DFT results

Q: What does HISS give for rock-salt SnTe [Fm-3m, No. 225]?
A: The calculated largest eigenvalue gap in the neighborhood of the Fermi level is 0.303 eV and the calculated electronic gap between occupied and empty levels is 0.303 eV.
When it is measured, the band gap is 0.2 eV.

Q: What does BLYP+D3(BJ) give for a lithium atom occupying a sulfur lattice site in GaS [R-3m, No. 166] (sublattice concentration 1/14) (remark: doubtful: the moment doesn't fit the electron count, so bands are partly filled on this k-mesh)?
A: The calculated largest eigenvalue gap in the neighborhood of the Fermi level is 0.852 eV and the calculated electronic gap between occupied and empty levels is 0.000 eV.
In experiments on GaS (3-layer polytype, R-3m), the band gap is 2.55 eV (film, room-temperature photoluminescence).

Q: What does r²SCAN+rVV10 give for SrYCuSe3 [Cmcm]?
A: The calculated largest eigenvalue gap in the neighborhood of the Fermi level is 1.321 eV and the calculated electronic gap between occupied and empty levels is 1.321 eV.

Task: estimate the WC result for monoclinic NaOH [P2<sub>1</sub>/m, No. 11].
Answer: calculated largest eigenvalue gap in the neighborhood of the Fermi level 3.115 eV and calculated electronic gap between occupied and empty levels 3.115 eV

Q: What does TM give for a neutral Mg-on-Al antisite in Mg2CrAl3S8 [R-3m] (28-atom cell)?
A: The calculated largest eigenvalue gap in the neighborhood of the Fermi level is 1.279 eV and the calculated electronic gap between occupied and empty levels is 0.000 eV.

Q: What does AM05 give for a germanium atom occupying a boron lattice site (next to 1 F and 3 O) in BiB<sub>2</sub>O<sub>4</sub>F [P3<sub>2</sub>, No. 145] (sublattice concentration 1/6)?
A: The calculated largest eigenvalue gap in the neighborhood of the Fermi level is 1.507 eV and the calculated electronic gap between occupied and empty levels is 0.107 eV.
Measurements on undoped BiB2O4F (P32) find a band gap of 4.43 eV (powder, 295 K, UV-Vis diffuse reflectance).

Task: estimate the DD-r²SCANH result for a neutral Ga-on-In antisite (site 1 of 4) in In4Ga4Se7Te [Pm] (32-atom cell).
Answer: calculated largest eigenvalue gap in the neighborhood of the Fermi level 1.569 eV and calculated electronic gap between occupied and empty levels 1.569 eV

Task: estimate the GW (G0W0 from r²SCAN) result for an arsenic atom occupying a nitrogen lattice site (site 4 of 4) in Al<sub>2</sub>Ga<sub>5</sub>N<sub>7</sub> [Imm2, No. 44] (x_As = 7.14%).
Answer: calculated largest eigenvalue gap in the neighborhood of the Fermi level 2.090 eV and calculated electronic gap between occupied and empty levels 2.090 eV

Task: estimate the HSE06 result for a phosphorus atom occupying a silicon lattice site in a sheet of InSiTe<sub>3</sub> (sublattice concentration 1/6).
Answer: calculated largest eigenvalue gap in the neighborhood of the Fermi level 1.265 eV and calculated electronic gap between occupied and empty levels 0.000 eV

Task: estimate the HSE06 result for a gallium atom occupying a zinc lattice site in ZnMgO<sub>2</sub> [P4/nmm, No. 129] (sublattice concentration 1/8).
Answer: calculated largest eigenvalue gap in the neighborhood of the Fermi level 3.121 eV and calculated electronic gap between occupied and empty levels 0.000 eV
Measurements on Mg0.5Zn0.5O (alloy) find a band gap of 4.5 eV (film, metastable solid solution).

Task: estimate the sX-LDA result for a sheet of MnPt2Se6 (remark: doubtful: the k-mesh, or the interpolation on it, may be too coarse).
Answer: calculated largest eigenvalue gap in the neighborhood of the Fermi level 0.406 eV

Task: estimate the r²SCAN+SOC result for Zn<sub>6</sub>Hg<sub>2</sub>SeS<sub>7</sub> [P1, No. 1] (intermediate pair configuration).
Answer: calculated largest eigenvalue gap in the neighborhood of the Fermi level 1.430 eV and calculated electronic gap between occupied and empty levels 1.430 eV

Task: estimate the PBEsol result for Cd<sub>4</sub>MgS<sub>2</sub>Se<sub>3</sub> [Cm, No. 8].
Answer: calculated largest eigenvalue gap in the neighborhood of the Fermi level 0.794 eV and calculated electronic gap between occupied and empty levels 0.794 eV

Task: estimate the HSE06 result for a strontium atom occupying a lutetium lattice site in fergusonite NbLuO<sub>4</sub> (sublattice concentration 1/4).
Answer: calculated largest eigenvalue gap in the neighborhood of the Fermi level 4.941 eV, calculated electronic gap between occupied and empty levels 0.000 eV, total magnetic moment per cell 1 μ_B and maximum atom-resolved spin moment 0.166 μ_B

Task: estimate the r²SCANh result for an arsenic atom occupying an antimony lattice site (site 8 of 8) in Ga<sub>7</sub>InSb<sub>8</sub> [Cm, No. 8] (sublattice concentration 1/24).
Answer: calculated largest eigenvalue gap in the neighborhood of the Fermi level 0.492 eV and calculated electronic gap between occupied and empty levels 0.492 eV

Task: estimate the HSE06 result for AgNa<sub>4</sub>Cl<sub>5</sub> [C2/m, No. 12].
Answer: calculated largest eigenvalue gap in the neighborhood of the Fermi level 4.543 eV and calculated electronic gap between occupied and empty levels 4.543 eV

Q: What does M11 give for Al<sub>2</sub>GaAs<sub>2</sub>Sb [Imm2, No. 44]?
A: The calculated largest eigenvalue gap in the neighborhood of the Fermi level is 6.013 eV and the calculated electronic gap between occupied and empty levels is 6.013 eV.

Task: estimate the PBEsol result for a neutral missing scandium atom (6-fold site) in Sc<sub>5</sub>NCl<sub>8</sub> [C2/m, No. 12] (28-atom supercell) (remark: doubtful: the moment doesn't fit the electron count, so bands are partly filled on this k-mesh).
Answer: calculated largest eigenvalue gap in the neighborhood of the Fermi level 1.654 eV and calculated electronic gap between occupied and empty levels 0.000 eV

Task: estimate the DSH result for Cs3KAu2P2 [Pm].
Answer: calculated largest eigenvalue gap in the neighborhood of the Fermi level 1.806 eV and calculated electronic gap between occupied and empty levels 1.806 eV

Q: What does r²SCAN+D4 give for SiS2 [P21/c]?
A: The calculated largest eigenvalue gap in the neighborhood of the Fermi level is 3.406 eV and the calculated electronic gap between occupied and empty levels is 3.406 eV.

Q: What does r²SCAN+rVV10 give for a lead atom occupying a scandium lattice site in wolframite-type TaScO<sub>4</sub> (sublattice concentration 1/4)?
A: The calculated largest eigenvalue gap in the neighborhood of the Fermi level is 2.289 eV and the calculated electronic gap between occupied and empty levels is 0.000 eV.

Q: What does HSE06 give for a neutral missing cesium atom in CrNaCs<sub>2</sub>F<sub>6</sub> [Fm-3m, No. 225] (40-atom supercell) (remark: doubtful: the run may have ended in a false, metastable or unconverged electronic or spin state)?
A: The calculated largest eigenvalue gap in the neighborhood of the Fermi level is 4.958 eV and the calculated electronic gap between occupied and empty levels is 0.000 eV.

Task: estimate the GW (G0W0 from r²SCAN) result for B substituting for C in LiScC2O6 [R-3] (1 in 8).
Answer: calculated largest eigenvalue gap in the neighborhood of the Fermi level 4.854 eV and calculated electronic gap between occupied and empty levels 2.074 eV

Q: What does HISS give for a selenium atom occupying a silicon lattice site in thortveitite-type In<sub>2</sub>Si<sub>2</sub>O<sub>7</sub> (sublattice concentration 1/6)?
A: The calculated largest eigenvalue gap in the neighborhood of the Fermi level is 4.653 eV and the calculated electronic gap between occupied and empty levels is 4.653 eV.